Simulation summary

[OFR2] fluorite-type PtSn₂ (Fm-3m, #225): average volume per atom = 22.4 Å³ per atom [measured: volume = 22.25 Å³/atom (diffraction)]
[r2SCAN+rVV10] VPt₂Se₄Te₂ (C2/m, #12): average volume per atom = 22.7 Å³ per atom
[MACE-MPA-0 (machine-learned potential)] Al₅P₂As₂Sb (R3m, #160), external pressure of 6 GPa: average volume per atom = 21.8 Å³ per atom
[PET-OMat-S (machine-learned potential)] Fe2Rh6AlGa3 (I4mm): average volume per atom = 13.8 Å³ per atom
[TM] MoPt₃ (Pm-3m, #221): average volume per atom = 15.2 Å³ per atom
[LCBOP (force field)] C (Fd-3m), -1.2% uniaxial strain along [111]: average volume per atom = 5.6 Å³ per atom [measured: unstrained C (Fd-3m): volume = 5.67 Å³/atom (313 K, diffraction)]
[PET-MAD-S 1.6 (machine-learned potential)] Sc₃S₄ (I4/mmm, #139), biaxially strained by -1.6% in the (100) plane: average volume per atom = 19.3 Å³ per atom
[DFT (PBEsol)] Ca2CdZnSe4 (R3m): average volume per atom = 29.5 Å³ per atom
[HSE06 hybrid DFT] L12 MnNi₃, biaxially strained by +1.6% in the (001) plane: average volume per atom = 11.7 Å³ per atom [measured: unstrained MnNi3 (Pm-3m): volume = 11.60 Å³/atom (diffraction)]
[DFT (PBEsol)] Na₂MgC₂O₆ (R-3m, #166): average volume per atom = 10.6 Å³ per atom [measured: Na2MgC2O6 (R-3): volume = 10.52 Å³/atom (diffraction)]
[HSE06 hybrid DFT] Cu2Lu2STe3 (C2): average volume per atom = 25.3 Å³ per atom
[PET-MAD-S 1.6+D3(BJ) (machine-learned potential)] TeSe₂ (C2, #5) (remark: doubtful: it relaxed to a cell whose proportions differ from the given one's by over 8%): average volume per atom = 28.9 Å³ per atom
[r2SCAN meta-GGA] Sc3PtRh2Ga3 (P-62m): average volume per atom = 17.0 Å³ per atom
[DFT (PBEsol)] NbMoRh₂Al₄ (P-4m2, #115): average volume per atom = 14.8 Å³ per atom
[PBEsol+D3(BJ)] LaCuO2 (P63/mmc), +1% biaxial strain in the (0001) plane: average volume per atom = 17.6 Å³ per atom [measured: unstrained LaCuO2 (R-3m): volume = 18.10 Å³/atom (diffraction)]
[r2SCAN meta-GGA] rock-salt SnTe (Fm-3m), -1% biaxial strain in the (111) plane: average volume per atom = 32.0 Å³ per atom [measured: unstrained SnTe (Fm-3m): volume = 31.45 Å³/atom (diffraction)]